Computed values

r²SCAN predicts that a Cr dopant on an Ag site in chalcopyrite silver gallium sulfide [I-42d] (1/8 substitution) has a net μ_spin per cell of 5.001 μB and a maximum spin magnetic moment on a single atom of 4.175 μB.
HSE predicts that a neutral O monovacancy in Ba2MgSeO6 [Fm-3m] (40-atom simulation cell, with respect to the elemental phases) (remark: doubtful: it includes the strain energy of another functional's geometry) has a ΔE_f of 2.35 eV.
HISS gives the (100) surface of Rb2TiCl4Br2 [I4/mmm] (10.7 Å film) a calculated VBM–CBM gap of 3.72 eV.
GGA-PBEsol gives Cl substituting for C (site 2 of 2) in graphite (C) [P63/mmc] (2.78% Cl) (remark: doubtful: the moment doesn't fit the electron count, so bands are partly filled on this k-mesh) a net μ_spin per cell of 0.500 μB and a maximum spin magnetic moment on a single atom of 0.046 μB.
GAM predicts that a neutral Zn monovacancy (site 1 of 4) in HgZn2SeTe2 [Pm] (24-atom simulation cell) has a calculated largest energy gap near the Fermi level of 0.393 eV and a calculated HOMO-LUMO energy gap ΔE_HL of 0.000 eV.
GGA-PBEsol predicts that a (100)-oriented surface of ScPd4Au3 [I4/mmm] (8.2 Å thick layer) has a CBM depth below vacuum of 4.85 eV.
GGA-PBEsol predicts that ScZrTi2P2 [I4mm] has a lowest zone-centre optic mode frequency (negative when imaginary) of 167.9 cm^-1.
SevenNet-0 (machine-learned potential) predicts that In2B25P27 [Imm2] (two solute atoms near each other) has a pair interaction energy (negative = attractive) of 0.130 eV.
PBEsol+D3(BJ) gives a Cu dopant on a Cd site (site 4 of 4) in Cd4HgSeTe4 [P1] (1/12 substitution) a calculated HOMO-LUMO energy gap ΔE_HL of 0.000 eV.
r2SCAN+D3(BJ) predicts that a 2D form of scandium bromide [R-3] (thickness of 2 layers) has an ionization energy of 7.58 eV.
GGA-PBEsol predicts that a neutral native Zr interstitial in Zr4AlC3 [P6_3/mmc] (48-atom simulation cell) has a DOS within ~0.4 eV of E_F of 0.260 states/eV per atom.
DD-r2SCANH predicts that Ga5P3As2 [Imm2] has a calculated largest energy gap near the Fermi level of 2.188 eV and a calculated HOMO-LUMO energy gap ΔE_HL of 2.188 eV. Measurements on GaAs0.4P0.6 (alloy, F-43m) find a band gap of 2.1 eV (300 K).
GGA-PBEsol gives In3GaPSb3 [R3m] a DOS within ~0.2 eV of E_F of 0.046 states/eV per atom.
LDA gives Zr4InTe8 [R-3m] a DOS within ~0.4 eV of E_F of 0.425 states/eV per atom.
GGA-PBEsol predicts that InGaAlB2Sb5 [Cm] has a DOS within ~0.4 eV of E_F of 0.083 states/eV per atom and a mixing energy relative to InGaAl3Sb5 and InGaB3Sb5 in the Cm structure of 41.85 meV per atom.
GGA-PBEsol predicts that a (110)-oriented surface of NbMnFeAl [F-43m] (4.2 Å thick layer) has a DOS within ~0.2 eV of E_F of 0.988 states/eV per atom, a DOS spin polarization near E_F of -16.61 % and a maximum spin magnetic moment on a single atom of 2.368 μB.